Calculated properties

TiMn2Ge2 in No. 139
functional: PBE
largest local moment: 2.20 Bohr magnetons
magnetisation μ_0M: 0.68 T
magnitude of the spin polarization at the Fermi level: 3 %
energy gain of the FM state over the most stable alternative spin configuration: 11 meV per magnetic atom

BiScO2Br2 in No. 99
functional: r2SCAN+rVV10
mean atomic volume: 19.6 Å^3/atom

FeVWO7 in R3
functional: r2SCAN+U
E_form: -2.07 eV atom⁻¹

RhTeCl in No. 186
functional: HSE06
E_g^HSE06: 1.60 eV
expt.: RhTeCl (Cm): band gap = 0.7 eV (295 K, transmission EELS onset)

Lu2Be4O in No. 187
functional: r2SCAN
mean atomic volume: 13.5 Å^3/atom

beryllium carbonate in No. 28
functional: r2SCAN
ε_elec from r2SCAN: 2.39

Hg3Se2Cl2 in No. 199
functional: r2SCAN
total magnetic moment per atom: 0.00 μB per atom

BaLa2SBr4 in No. 140
functional: HSE06+D3
total magnetic moment per atom: 0.00 μB per atom

rock-salt AgCl in Fm-3m
functional: HSE06
theoretical direct band gap: 4.61 eV
expt.: smallest direct gap = 5.1 eV (roughly, at an unstated temperature, from the absorption edge)

alpha-ferrous sulfate, start: r²SCAN
functional: spin-polarised G0W0@r2SCAN
energy of the lowest unoccupied d state above the CBM (G0W0 from r2SCAN): 0.00 eV

V14Se3S25 in No. 143
functional: r2SCAN+rVV10
mean atomic volume: 18.6 Å^3/atom

Fe2NiB3 in No. 11
functional: r2SCAN
E_form: -0.24 eV atom⁻¹